Calculated properties

| Formula | Space group | System | Functional | Remark | Result | lab value |
|---|---|---|---|---|---|---|
| SnGeRhVTe<sub>6</sub> | - | 2D form | PBE | - | avg. NN distance r<sub>NN</sub> 2.679 Å; thickness t measured between outermost atomic centres 3.422 Å; unit-cell edge length a 6.971 Å; mean nearest-neighbour (NN) distance of germanium for a coordination number of 4 2.637 Å; mean nearest-neighbour (NN) distance of tin for a coordination number of 4 2.774 Å | - |
| Si<sub>5</sub>C<sub>4</sub>Ge | I-4 | tin at the silicon position (4-fold site), 1 of 20 replaced | PBEsol | - | theoretical largest gap near E<sub>F</sub> 0.857 eV; theoretical E<sub>gap</sub> (HOMO-LUMO) 0.857 eV | - |
| ZnMgO<sub>2</sub>(11-20) surface | R3m | thickness t = 9.8 Å | r2SCAN | - | VBM depth below vacuum 5.8 eV | - |
| Ga<sub>2</sub>SeS | R3m | 2D form, number of layers: 2 | HSE06@PBE | - | theoretical E<sub>g</sub>^dir 2.370 eV | - |
| CsCl-type MgRh | Pm-3m | (110) surface, 8.7 Å film | PBE | - | electron work function 4.3 eV | - |
| CuAl2S4 | R3m | sheet, 1 layer | PBE+D3(BJ) | - | cleaving energy 0.8 J m⁻² | - |
| Heusler SnCo<sub>2</sub>Ti | - | indium at the tin position, 1 of 8 replaced | r2SCAN | - | mean density of states in a window of roughly ±0.4 eV centred on E<sub>F</sub> 0.296 states/eV per atom; spin polarization near the Fermi level 63.91 %; net spin magnetic moment per cell 15 Bohr magnetons; largest local magnetic moment (spin contribution) 1.217 Bohr magnetons | - |
| GaYMg(10-10) surface | P-62m | thickness t = 6.2 Å | LDA | - | electron work function 3.2 eV | - |
| massicot (plumbous oxide) | - | 2D form, number of layers: 2 | HSE06+D3(BJ) | - | theoretical E<sub>g</sub>^dir 3.597 eV | bulk PbO (P4/nmm): smallest direct gap 2.84 eV (300 K, optical absorption) |
| WSeTe | - | indium at the tungsten position in a sheet, 1 of 12 replaced | r2SCAN | - | unit-cell edge length a 3.486 Å; b 6.019 Å; thickness t measured between outermost atomic centres 3.814 Å; ⟨d<sub>NN</sub>⟩ (dopant site, 6-fold coordination) 2.826 Å; relative change in area per atom 3.175 % | - |
| SnSi<sub>4</sub>C<sub>3</sub>Ge<sub>2</sub> | I-4m2 | - | PET-OMat-S (machine-learned potential) | without LO-TO splitting | ω<sub>max</sub>(Γ) 618 cm-1 | - |
| YCl | R-3m | sheet, 3 layers | PBE+D3(BJ) | - | avg. NN distance r<sub>NN</sub> 2.762 Å; thickness t measured between outermost atomic centres 25.06 Å; average layer spacing d<sub>avg</sub> 9.351 Å | - |